Computed values

- rock-salt NaCl [Fm-3m], at 2 GPa: rSCAN computed band gap 6.17 eV; vs observed: NaCl (Fm-3m) at ambient pressure: band gap = 9.0 eV
- HfZr₂SnO₈ [C222]: GGA-PBE (remark: doubtful) hole mass (harmonic mean over directions) 3.238 m_e
- SnHgSeTe [Pm]: rVV10 (remark: doubtful: the k-mesh, or the interpolation on it, may be too coarse) density of states within about 0.2 eV of the Fermi level 0.433 states/eV per atom
- ZrTiO₄ [Cmmm]: GGA-PBE volume 11.9 Å³/atom
- TiVP₂ [Imm2], biaxially strained by +1.6% in the (010) plane: GGA-PBE lattice constant a 3.249 Å, lattice constant b 3.213 Å, lattice constant c 11.28 Å, density 4.532 g/cm³, mean distance to the nearest neighbour 2.444 Å, shortest distance from P to its first shell of neighbours 2.405 Å
- Pb₂CdTe₃ [P3̄m1]: r²SCAN computed band gap 0.35 eV
- CrVO₃ [R32]: GGA-PBE lattice constant a 4.923 Å, lattice constant c 14.10 Å, density 5.080 g/cm³, mean distance to the nearest neighbour 1.969 Å, shortest distance from O to its first shell of neighbours 1.966 Å, longest distance from O to its first shell of neighbours 2.049 Å
- BC8 Ge, biaxially strained by -3% in the (111) plane: GGA-PBE volume 21.3 Å³/atom; vs observed: unstrained Ge (Fd-3m): volume = 22.64 Å³/atom (298 K, diffraction)
- TiBi₂AlO₆ [R3̄], biaxially strained by +2.4% in the (0001) plane: GGA-PBEsol lattice constant a 5.674 Å, lattice constant c 12.67 Å, density 8.306 g/cm³, mean distance to the nearest neighbour 2.052 Å, shortest distance from Ti to its first shell of neighbours 2.043 Å, longest distance from Ti to its first shell of neighbours 2.043 Å
- Zr3SiO8 [P2/m], on the lattice of Sn3SiO8: optB86b-vdW mean electron effective mass 0.72 m_e
- WMo₅Cr₂N₈ [Cm]: MACE-MPA-0 (machine-learned potential) (remark: doubtful) formation energy -0.38 eV/atom
- cubic K₂SnBr₆, biaxially strained by +0.8% in the (001) plane: GGA-PBEsol energy relative to the unstrained cell 0.160 meV/atom, mean in-plane stress, positive in tension 0.138 GPa
- KLaCd₂O₄ [P4/mmm], ε_[100] = +1%, uniaxial: GGA-PBEsol density of states within about 0.2 eV of the Fermi level 0.094 states/eV per atom, energy relative to the unstrained cell 0.502 meV/atom, uniaxial stress, positive in tension 1.104 GPa
- MgZnO₂ [P3m1]: GGA-PBEsol lattice constant a 3.263 Å, lattice constant c 15.40 Å, density 4.269 g/cm³, mean distance to the nearest neighbour 1.972 Å
- VTa₂NbO₈ [Cmm2]: SevenNet-0 (machine-learned potential) bulk modulus 193 GPa
- MgZn₂O₃ [P3m1], biaxially strained by +1.5% in the (0001) plane: GW (G0W0@PBE) computed band gap 2.44 eV; vs observed: MgZn2O3 (alloy, P63mc): band gap = 3.99 eV (film, optical transmission)
- SrAl₂HfO₆ [I4̄2m]: r²SCAN mean electron effective mass 1.11 m_e
- HgCl [Fm-3m]: PBEsol+D3(BJ) formation energy -0.31 eV/atom; vs observed: HgCl (tetragonal, I4/mmm): formation enthalpy = -132.6 kJ/mol (298 K)
- SrCaF₄ [Imma]: GGA-PBEsol density 3.849 g/cm³, mean distance to the nearest neighbour 2.383 Å, lattice constant a 7.931 Å, lattice constant b 11.19 Å, lattice constant c 7.920 Å
- Nb₃ZrC₂ [Cm]: GGA-PBE density of states within about 0.2 eV of the Fermi level 0.687 states/eV per atom
- cotunnite-type CaH₂: GGA-PBEsol computed band gap 2.80 eV
- Mg3ZnS3Se [Pmm2], -3% biaxial strain in the (001) plane, other dimensions held: GGA-PBEsol mean distance to the nearest neighbour 2.363 Å, shortest distance from S to its first shell of neighbours 2.302 Å, longest distance from S to its first shell of neighbours 2.406 Å
- ZrSiC2 [P3m1]: GGA-PBE formation energy -0.07 eV/atom
- ZrTiC2 [Pmmn]: GGA-PBEsol density 6.039 g/cm³, mean distance to the nearest neighbour 2.182 Å, lattice constant a 3.274 Å, lattice constant b 4.820 Å, lattice constant c 5.685 Å, mean distance from the C site to its 8 nearest neighbours 2.289 Å